Computed values

| compound | space group | case | theory | remark | result | expt. |
|---|---|---|---|---|---|---|
| trigonal Ca2SeF2 | P-3m1, trigonal | - | DFT (r2SCAN) | - | CBM effective mass 0.59 m₀ | - |
| monoclinic titanium platinum telluride TiPtTe4 | P2/m, monoclinic | under 0.5 GPa | rev-vdW-DF2 | - | electronic DOS in a window of about ±0.2 eV centered on the Fermi energy 0.641 states/eV per atom | - |
| tetragonal GeS2 | I-42d, tetragonal | - | DFT (r2SCAN) | doubtful | directionally averaged hole effective mass (harmonic mean) 0.665 m₀ | - |
| CsKNa2Mg4Bi4 | I4mm | - | DFT (PBEsol) | - | E_f -0.44 eV atom⁻¹ | - |
| orthorhombic Ta-Mo-Ru-Ir compound TaMoRuIr5 | Pmm2, orthorhombic | - | BLYP | - | electronic DOS in a window of about ±0.2 eV centered on the Fermi energy 0.519 states/eV per atom | - |
| VCo2Pb | Fm-3m | - | DFT (r2SCAN) | - | net magnetic moment μ 0.75 μB per atom | - |
| tetragonal Sc-Zr-In compound Sc2ZrIn | P4/mmm, tetragonal | - | HSE12s | - | lowest Γ-point phonon frequency excluding acoustic modes (imaginary reported as negative) 112.4 cm⁻¹ | - |
| tetragonal Zr-Ti-Cu compound Zr2TiCu3 | P4/mmm, tetragonal | - | DFT (r2SCAN) | - | net magnetic moment μ 0.42 μB per atom | - |
| tetragonal Hf-Cr-Al compound HfCrAl6 | P4/mmm, tetragonal | - | DFT (r2SCAN) | doubtful | incompressibility 108 GPa | - |
| monoclinic Mn-Pd-Ni compound MnPdNi | C2/m, monoclinic | under 5 GPa | SevenNet-l3i5 (machine-learned potential) | doubtful: it relaxed to a cell whose proportions differ from the given one's by over 8% | V/N 12.6 Å3/atom | - |
| Ta2Pt2S6TeSe | Cm | - | DFT (r2SCAN) | - | a-axis length 12.02 Å; unit-cell parameter b 7.078 Å; c-axis lattice parameter 8.344 Å; theoretical density 7.445 g cm⁻³; average nearest-neighbor distance 2.427 Å; lattice angle β of the conventional cell 133.7 deg | - |
| YFe2CoC | P4/mmm | - | HLE17 | - | electronic DOS in a window of about ±0.2 eV centered on the Fermi energy 0.951 states/eV per atom; degree of spin polarisation around EF -81.64 %; highest spin moment of any atom 2.609 μ_B | - |
| trigonal NbBaSbO6 | P312, trigonal | - | HLE17 | - | absorption edge at α = 10 μm⁻¹ 3.727 eV; R at 589 nm 12.02 %; n at 589 nm 2.062; imaginary refractive index (589 nm) 0.000; n at 193 nm 1.777; imaginary refractive index (193 nm) 0.518 | - |
| trigonal MoZrSe2Te2 | P-3m1, trigonal | - | hybrid DFT (HSE06) | - | calculated band gap 0.00 eV | - |
| Ti4MnAu3 | P4/mmm | on the lattice of Ti4MnCu3 | DFT (PBEsol) | - | electronic DOS in a window of about ±0.2 eV centered on the Fermi energy 1.053 states/eV per atom; degree of spin polarisation around EF 0.18 %; highest spin moment of any atom 0.057 μ_B | - |
| rhombohedral magnesium vanadium bromide MgVBr6 | R-3, rhombohedral | -3% biaxial strain parallel to (0001) | DFT (r2SCAN) | - | a-axis length 6.272 Å; c-axis lattice parameter 17.84 Å; theoretical density 4.546 g cm⁻³; average nearest-neighbor distance 2.503 Å; shortest Mg–neighbor distance in the first coordination shell 2.655 Å; maximum distance from Mg to its first-shell neighbors 2.655 Å | - |
| 2H-WTe2 | P63/mmc | - | HSE03 | - | calculated minimum direct band gap 1.218 eV | - |
| fluorite-type Al2Pt | Fm-3m, cubic | uniaxial strain ε = +1% along [111] | LAK | - | V/N 17.4 Å3/atom | unstrained Al2Pt (Fm-3m): volume 17.20 Å³/atom (diffraction) |
| tetragonal Cr-Ru compound CrRu4 | I4/m, tetragonal | - | DFT (PBEsol) | - | V/N 13.0 Å3/atom | - |
| rhombohedral bismuth titanium fluoride BiTiF6 | R-3, rhombohedral | - | DFT (PBEsol) | - | V/N 16.5 Å3/atom | - |
| AsSe | P21/c | at 6 GPa | HSE06+D3(BJ) | - | calculated band gap 1.07 eV | AsSe (amorphous) at ambient pressure: optical gap 1.55 eV (298 K, photon energy where absorption coefficient is about 8 cm-1, optical transmission) |
| tetragonal UAsS | I4/mmm, tetragonal | - | DFT (LDA) | - | electronic DOS in a window of about ±0.2 eV centered on the Fermi energy 1.763 states/eV per atom; degree of spin polarisation around EF 71.56 %; highest spin moment of any atom 1.729 μ_B | UAsS (ZrSiS type, P4/nmm): ordered moment 1.2 μB (for U) |
| cubic copper zinc oxide Cu6ZnO8 | Fm-3m, cubic | uniaxial strain ε = -1.5% along [111] | PBEsol+DMFT | - | calculated band gap 0.00 eV | - |
| cubic Ag | Im-3m, cubic | under 10 GPa | SCC-DFTB (tight binding) | - | electronic DOS in a window of about ±0.2 eV centered on the Fermi energy 0.331 states/eV per atom; Fermi velocity averaged over the Fermi surface 11.82 10⁵ m/s | - |